Calculated properties

rhombohedral Ga$_{7}$P$_{4}$As$_{3}$ (R3, #146), +0.5% biaxial strain in the (0001) plane
functional: DFT-PBEsol
remark: without LO-TO splitting
ω$_{max}$(Γ): 366 1/cm

trigonal ordered Cd$_{0.5}$Hg$_{0.5}$S (P3m1, #156)
functional: DFT-HSE06
calculated E$_{gap}$: 1.23 eV

hexagonal CdTe (P6$_{3}$mc, #186)
functional: PBE+D3(BJ)
lowest Γ-point phonon frequency excluding acoustic modes (imaginary reported as negative): 22.12 1/cm

monoclinic Y$_{2}$Sc$_{2}$AlInAs$_{6}$ (P2/m, #10)
functional: MACE-MPA-0 (machine-learned potential)
mean atomic volume: 22.4 Å³ per atom

rhombohedral Mg$_{3}$ScGaO$_{6}$ (R3m, #160), +1.5% shear strain between [1-100] and [0001]
functional: DFT-r2SCAN
direction-averaged hole mass m$_{h}$ (harmonic mean): 1.299 m₀

α-AlH$_{3}$, -0.8% biaxial strain in the (0001) plane
functional: DFT (LDA)
calculated E$_{gap}$: 2.08 eV
lab value: unstrained AlH3 (R-3c): optical gap = 3.72 eV (powder, UV-vis diffuse reflectance absorption edge)

monoclinic Y$_{3}$Sc$_{2}$InN$_{6}$ (Cm, #8)
functional: PET-MAD-S 1.6 (machine-learned potential)
mean atomic volume: 13.2 Å³ per atom

tetragonal Pb$_{2}$ZrSnO$_{6}$ (P4mm, #99), +1% biaxial strain in the (110) plane
functional: DFT-PBEsol
electron effective mass m*: 0.40 m₀

tetragonal MoCu (P4/nmm, #129)
functional: PET-OMat-S (machine-learned potential)
lowest Γ-point phonon frequency excluding acoustic modes (imaginary reported as negative): -79.48 1/cm

tetragonal Cd$_{7}$S$_{5}$Se$_{2}$ (I$\bar{4}$m2, #119), +1.12% shear strain between [001] and [110]
functional: rSCAN
calculated E$_{gap}$: 1.32 eV

CuSnCd2Se4 (C2/m), at 12 GPa
functional: DFT-PBE
lattice constant a: 12.80 Å
cell parameter along the b axis: 3.819 Å
cell length c: 6.523 Å
ρ$_{calc}$: 7.642 g/cm^3
mean NN distance: 2.626 Å
mean distance d$_{avg}$ of the 6 nearest atoms from the Cu site: 2.564 Å

trigonal GaBNAs (P3m1, #156)
functional: DFT (LDA)
mean density of states in a window of roughly ±0.2 eV centred on E$_{F}$: 0.217 states/eV per atom
avg. Fermi velocity v$_{F}$: 10.27 10⁵ m/s

orthorhombic ZrNiSb (Pnma, #62)
functional: DFT-PBE
ΔE$_{f}$: -0.64 eV per atom

SiP, two-dimensional structure, +2% biaxial strain in its plane
functional: DFT-PBEsol
direction-averaged hole mass m$_{h}$ (harmonic mean): 1.475 m₀
energy difference ΔE with respect to the unstrained lattice: 7.675 meV per atom
mean normal membrane stress (tension positive): 2.030 N/m

trigonal AlBN$_{2}$ (P3m1, #156), -0.8% biaxial strain in the (0001) plane
functional: DFT-PBEsol
lattice constant a: 2.828 Å
cell length c: 4.683 Å
ρ$_{calc}$: 3.369 g/cm^3
mean NN distance: 1.637 Å
shortest Al–neighbor distance in the first coordination shell: 1.795 Å
maximum first-shell bond length around aluminum: 1.891 Å

trigonal ordered In$_{0.5}$Ga$_{0.5}$P (P3m1, #156), +2.4% biaxial strain in the (0001) plane
functional: DFT-PBEsol
mean atomic volume: 23.5 Å³ per atom